compound; space group; system; expt.; method; remark; result
MoCrN2; Pnnm, No. 58; -; -; PBE; doubtful: the cells may differ in a second way, such as a distortion that only some of them made, so their differences needn't come from the stated change; volume 9.2 Å³ per atom
Ba3Fe2O5S; P4/mmm; -; -; PBEsol; -; volume 16.1 Å³ per atom
SnS2; I4/m; -; SnS2 (hexagonal, P-3m1): density = 4.51 g/cm³; PBEsol; -; "density 3.813 g/cm³; mean distance to the nearest neighbour 2.529 Å; lattice constant a 13.09 Å; lattice constant c 3.716 Å; mean distance from the S site to its 3 nearest neighbours 2.560 Å"
RuHfSn2O6; Fm-3m, No. 225; -; -; SevenNet-l3i5 (machine-learned potential); -; volume 13.3 Å³ per atom
InAg2Mg; Fm-3m, No. 225; -; -; r²SCAN; -; volume 18.7 Å³ per atom
Mg2PBr; R3m, No. 160; (11-20)-plane biaxial strain: -1%; -; PBE; -; volume 28.0 Å³ per atom
BiSb3Se4Te2; Pm, No. 6; (001)-plane biaxial strain: +0.8%; -; PBE+D3; -; volume 29.6 Å³ per atom
Zn2CdMgTe4; Pm, No. 6; -; -; PET-OMAD-S+D3(BJ) (machine-learned potential); -; "shear modulus (Hill average) 17.16 GPa; Young's modulus (Hill average) 45.88 GPa; Poisson's ratio (Hill average) 0.337; longitudinal speed of sound in a polycrystal 3.578 km/s; transverse speed of sound in a polycrystal 1.775 km/s; elastic Debye temperature 191.6 K"
rhombohedral sodium niobate; R3c, No. 161; -; -; PBEsol; -; lowest optical phonon at the zone centre (negative if imaginary) 84.60 cm⁻¹
Ca3MnO4; C2/m; -0.5% biaxial strain in the (010) plane; -; LDA+U; -; volume 12.3 Å³ per atom
cubic rubidium magnesium fluoride; -; -; -; LDA+U; -; volume 12.6 Å³ per atom
VTaSe5; Pm, No. 6; -; -; PBEsol; -; "density of states within about 0.2 eV of the Fermi level 0.721 states/eV per atom; spin polarisation near the Fermi level 38.09 %; largest spin moment on one atom 0.941 μB"
ZnTe (zinc telluride); P6_3mc, No. 186; -0.75% [11-20] uniaxial strain; unstrained ZnTe (F-43m): band gap = 2.2 eV (approximate); HSE06@PBE; -; calculated band gap 2.24 eV
AsI3 (arsenic triiodide); P6_3, No. 173; lattice fixed to that of PI3; -; rev-vdW-DF2; -; lowest optical phonon at the zone centre (negative if imaginary) 35.21 cm⁻¹
potarite (PdHg); P4/mmm; -; volume = 16.95 Å³/atom (diffraction); r²SCAN; -; volume 17.7 Å³ per atom
Cd3SeTe2; Imm2, No. 44; +2.25% (001) biaxial strain, out-of-plane dimension fixed; -; PBEsol; -; mean electron effective mass 0.04 electron masses